| crystal | symmetry | case | measured | functional | remark | result |
|---|---|---|---|---|---|---|
| NbMo | Imma | - | - | PET-MAD-S 1.6 (machine-learned potential) | - | bulk modulus 151 GPa |
| NiFe | R3̄m | - | NiFe (P4/mmm): volume 11.49 Å³/atom (diffraction) | vdW-DF2 | - | volume 12.3 Å³/atom |
| HfZrN2 | P4/nmm | - | - | MACE-MPA-0 (machine-learned potential) | - | volume 12.0 Å³/atom |
| MoCrO₆ | Amm2 | - | - | vdW-DF-cx | - | electron effective mass 0.85 m_e |
| ordered InAs₀.₅Sb₀.₅ | R3̄m | -1% biaxial strain parallel to (101̄0) | - | PET-OMAD-S (machine-learned potential) | - | volume 24.8 Å³/atom |
| disodium disilicate (Na₂Si₂O₅) | P4/mmm | +0.5% biaxial strain parallel to (100) | unstrained Na2Si2O5 (P21/c): volume 13.09 Å³/atom (diffraction) | DFT-PBE | - | volume 9.9 Å³/atom |
| ordered InP₀.₂₅As₀.₅Sb₀.₂₅ | Pm | - | - | DFT-PBEsol | - | volume 29.7 Å³/atom |
| Cd₃PbTe₄ | Amm2 | - | - | DFT-PBEsol | - | volume 37.1 Å³/atom |
| Mn3Ni3AsP2 | P-6 | - | - | MS2 | doubtful: it includes the strain energy of another functional's geometry | formation energy -0.45 eV/atom |
| AsTe2I | Pmma | - | - | PET-MAD-S 1.6 (machine-learned potential) | - | volume 33.6 Å³/atom |
| LiAg₃H₄F₈ | R3̄m | 6 GPa | - | DFT (LDA) | - | electron effective mass 0.58 m_e |
| TaSi5C6 | P3m1 | -1.6% biaxial strain in the (11-20) plane | - | GFN1-xTB (tight binding) | - | volume 11.5 Å³/atom |
| LaYAl2O6 | R32 | - | - | DFT-PBE | - | lowest optical phonon at the zone centre (negative if imaginary) -83.78 cm⁻¹; mean electronic relative permittivity 4.454; long-wavelength refractive index (mean over directions) 2.110; birefringence (extraordinary less ordinary index) -0.038 |
| Ta₂MoVC₄ | C2/m | +2% biaxial strain parallel to (001) | - | DFT-PBE | - | density of states within about 0.2 eV of the Fermi level 0.410 states/eV per atom; energy relative to the unstrained cell 16.69 meV/atom; mean in-plane stress, positive in tension 12.32 GPa |
| actinium dihydride (AcH₂) | Fm3̄m | - | - | DFT-PBEsol | - | volume 16.6 Å³/atom |
| ordered Mg₀.₅Zn₀.₅O | P3m1 | P3m1 ordered phase, 17% dissimilar pairs | Mg0.5Zn0.5O (alloy): band gap 4.5 eV (film, metastable solid solution) | PBE0@PBE | - | theoretical band gap 3.98 eV |
| La₂CoAlO₆ | P4/mmm | - | - | AM05 | doubtful | density of states within about 0.2 eV of the Fermi level 0.276 states/eV per atom |
| WO3 | P4/nmm | - | WO3 (P21/c): smallest direct gap 3.5 eV (direct optical gap, photoelectrochemical) | WC | - | theoretical smallest direct gap 0.591 eV |
| germanium(IV) sulfide (GeS₂) | P6₂22 | - | GeS2 (phase not stated): band gap 3.4 eV | HSE03 | - | theoretical band gap 1.79 eV |
| InSbSe₄ | Cmmm | - | - | DFT-PBE | - | density of states within about 0.2 eV of the Fermi level 0.819 states/eV per atom |
| MgSrO₄ | I422 | - | - | DFT-HSE06 | - | theoretical smallest direct gap 4.763 eV |
| ZrNbSi₂ | Pmmm | - | - | LAK | - | density of states within about 0.2 eV of the Fermi level 0.512 states/eV per atom; mean Fermi velocity 5.670 10⁵ m/s |
| In₂GaPAs₂ | Cm | uniaxial [001] strain of +1% | - | DFT-PBEsol | - | volume 25.5 Å³/atom |
| GaAlBN₃ | P3m1 | 10 GPa | - | GW (G₀W₀@PBE) | - | theoretical smallest direct gap 5.078 eV |
| Cu2CdTiS4 | I-42m | -2.25% biaxial strain in the (110) plane | - | DFT-PBEsol | - | strain normal to the (110) plane 2.559 % |
| HfSn₃O₈ | Pm | uniaxial [100] strain of +0.8% | - | DFT-PBE | - | theoretical smallest direct gap 2.298 eV |
| rock-salt lithium chloride | Fm3̄m | - | a = 5.13 Å (rock-salt (B1), 298 K), density 2.07 g/cm³ (cubic, 298 K) | DFT-PBEsol | - | lattice constant a 5.061 Å; density 2.172 g/cm³; mean distance to the nearest neighbour 2.530 Å; shortest distance from Li to its first shell of neighbours 2.530 Å; longest distance from Li to its first shell of neighbours 2.530 Å |
| InBSbAs | R3m | - | - | DFT-r2SCAN | - | lowest optical phonon at the zone centre (negative if imaginary) 25.78 cm⁻¹ |
| ordered InP₀.₅As₀.₅ | P4̄m2 | - | - | DFT (LDA) | without LO-TO splitting | highest zone-center phonon 304 cm-1 |
| YAlSe3 | R32 | -3% biaxial strain in the (0001) plane | - | DFT-PBEsol | - | lattice constant a 6.588 Å; lattice constant c 18.73 Å; density 4.993 g/cm³; mean distance to the nearest neighbour 2.601 Å; shortest distance from Al to its first shell of neighbours 2.555 Å; longest distance from Al to its first shell of neighbours 2.597 Å |
| AuHgGe₈ | C222 | - | - | AM05 | - | volume 19.6 Å³/atom |
| Hf2SiO | R-3m | - | - | MACE-MPA-0 (machine-learned potential) | doubtful: it relaxed to a cell whose proportions differ from the given one's by over 8% | formation energy -1.42 eV/atom |